In experiments on TiSi2 (Fddd), the plasma energy is 4.2 eV (Drude fit to optical constants).
Q: What does r2SCAN meta-GGA give for C54 TiSi2?
A: The density of states within about 0.2 eV of the Fermi level is 0.345 states/eV per atom, the Drude plasma energy (mean over directions) is 5.337 eV and the resistivity times mean free path, ρλ (mean over directions) is 12.01 10⁻¹⁶ Ω m².

Q: What does r2SCAN-L give for hexagonal Y4C2SbP (P-6m2, No. 187)?
A: The density of states within about 0.2 eV of the Fermi level is 0.332 states/eV per atom.

Task: estimate the DFT-LDA result for rhombohedral SrIrGe2 (R-3m, No. 166).
Answer: density of states within about 0.2 eV of the Fermi level 0.560 states/eV per atom, mean Fermi velocity 4.235 10⁵ m/s, shear modulus (Hill average) 33.29 GPa, Young's modulus (Hill average) 89.10 GPa, elastic constant C11 183.9 GPa and elastic constant C12 99.45 GPa

Task: estimate the HSE03 result for rhombohedral YC (R-3m, No. 166).
Answer: density of states within about 0.2 eV of the Fermi level 0.373 states/eV per atom and mean Fermi velocity 3.618 10⁵ m/s

Q: What does DFT-LDA give for cubic Ir4N (Pm-3m, No. 221) (in the Co4N lattice)?
A: The density of states within about 0.2 eV of the Fermi level is 0.886 states/eV per atom.

Task: estimate the DFT (PBEsol) result for tetragonal BaMg2InGa (I4mm, No. 107).
Answer: density of states within about 0.2 eV of the Fermi level 0.501 states/eV per atom, shear modulus (Hill average) 26.47 GPa, Young's modulus (Hill average) 64.78 GPa, elastic constant C11 76.09 GPa, elastic constant C12 14.01 GPa and elastic constant C13 27.08 GPa

Task: estimate the GAM result for rhombohedral Sb3Se2 (R-3m, No. 166) (ε_biax = -3.6% in the (0001) plane) (remark: doubtful: it relaxed to a cell whose proportions differ from the given one's by over 8%).
Answer: density of states within about 0.2 eV of the Fermi level 0.714 states/eV per atom, energy relative to the unstrained cell 11.58 meV/atom and mean in-plane stress, positive in tension -1.457 GPa

Q: What does optB86b-vdW give for hexagonal NbCoGe (P6_3mc, No. 186)?
A: The density of states within about 0.2 eV of the Fermi level is 0.275 states/eV per atom.

Task: estimate the HSE12s result for rhombohedral Na3HgF6 (R3, No. 146) (remark: doubtful: the average over energy may be far from the value at the Fermi level itself, and can even change the other way).
Answer: density of states within about 0.2 eV of the Fermi level 0.995 states/eV per atom

Task: estimate the HSE06 hybrid DFT result for tetragonal TaPt (P4/nmm, No. 129).
Answer: density of states within about 0.2 eV of the Fermi level 0.322 states/eV per atom, mean Fermi velocity 7.435 10⁵ m/s, shear modulus (Hill average) 107.6 GPa, Young's modulus (Hill average) 283.0 GPa, elastic constant C11 338.3 GPa and elastic constant C12 244.2 GPa

Q: What does BLYP give for D022 MoNi3 (I4/mmm, No. 139)?
A: The density of states within about 0.2 eV of the Fermi level is 0.767 states/eV per atom and the mean Fermi velocity is 3.107 10⁵ m/s.

Task: estimate the r2SCAN meta-GGA result for rhombohedral GaAlBi2 (R3m, No. 160).
Answer: density of states within about 0.2 eV of the Fermi level 0.026 states/eV per atom

Task: estimate the r2SCAN meta-GGA result for Sc4SbTe4 (C2/m) (-2% uniaxial strain along [001]).
Answer: density of states within about 0.2 eV of the Fermi level 0.343 states/eV per atom, energy relative to the unstrained cell 2.263 meV/atom and uniaxial stress, positive in tension -1.321 GPa

Q: What does DFT (PBEsol) give for cubic V4FeW3 (Im-3m, No. 229) (+5.4% [110]/[001] shear strain)?
A: The density of states within about 0.2 eV of the Fermi level is 0.545 states/eV per atom, the energy relative to the unstrained cell is 10.44 meV/atom and the shear stress is 4.920 GPa.

Task: estimate the HSE06 hybrid DFT result for hexagonal MoRu3 (P6_3/mmc, No. 194).
Answer: density of states within about 0.2 eV of the Fermi level 0.736 states/eV per atom

Task: estimate the HLE17 result for MnFe2Ga (Fm-3m) (remark: not the ground state).
Answer: density of states within about 0.2 eV of the Fermi level 1.092 states/eV per atom, mean Fermi velocity 2.420 10⁵ m/s, spin polarisation near the Fermi level -68.73 % and largest spin moment on one atom 3.097 μB

Q: What does DFT-LDA give for tetragonal Y2SiSe (P4/mmm, No. 123)?
A: The density of states within about 0.2 eV of the Fermi level is 0.221 states/eV per atom and the mean Fermi velocity is 5.541 10⁵ m/s.

Q: What does r2SCAN meta-GGA give for tetragonal Ta4WV (P4/mmm, No. 123)?
A: The density of states within about 0.2 eV of the Fermi level is 1.171 states/eV per atom, the Drude plasma energy (mean over directions) is 6.552 eV, the Drude plasma energy (in the basal plane) is 7.229 eV, the Drude plasma energy (along c) is 4.924 eV, the resistivity times mean free path, ρλ (mean over directions) is 6.051 10⁻¹⁶ Ω m² and the resistivity times mean free path, ρλ (in the basal plane) is 4.827 10⁻¹⁶ Ω m².

Task: estimate the HSE06 hybrid DFT result for tetragonal ScZr2MgN (P4/mmm, No. 123) (in the ScZr2ZnN lattice).
Answer: density of states within about 0.2 eV of the Fermi level 0.331 states/eV per atom

Task: estimate the AM05+U result for Sc2SbSe (R-3m).
Answer: density of states within about 0.2 eV of the Fermi level 0.482 states/eV per atom and mean Fermi velocity 4.851 10⁵ m/s

Task: estimate the HSE06 hybrid DFT result for tetragonal IrAgCu6 (P4/mmm, No. 123).
Answer: density of states within about 0.2 eV of the Fermi level 0.259 states/eV per atom

Q: What does N12 give for orthorhombic ScPdCu (Cmcm, No. 63)?
A: The density of states within about 0.2 eV of the Fermi level is 0.719 states/eV per atom.

Task: estimate the HSE06 hybrid DFT result for tetragonal SrAgSi3 (I4mm, No. 107) (under biaxial strain of +2.4% in the (110) plane, other dimensions fixed).
Answer: density of states within about 0.2 eV of the Fermi level 0.193 states/eV per atom, energy relative to the unstrained cell 11.42 meV/atom and mean in-plane stress, positive in tension 3.643 GPa

When unstrained Fe3Ga (Fm-3m) is measured, the ordered moment is 1.7 μB (for Fe).
Task: estimate the DFT-LDA result for orthorhombic Fe3Ga (Immm, No. 71) (uniaxial [010] strain of +2%).
Answer: density of states within about 0.2 eV of the Fermi level 1.157 states/eV per atom, mean Fermi velocity 1.912 10⁵ m/s, spin polarisation near the Fermi level -7.90 %, largest spin moment on one atom 1.815 μB, energy relative to the unstrained cell 1.468 meV/atom and uniaxial stress, positive in tension 2.717 GPa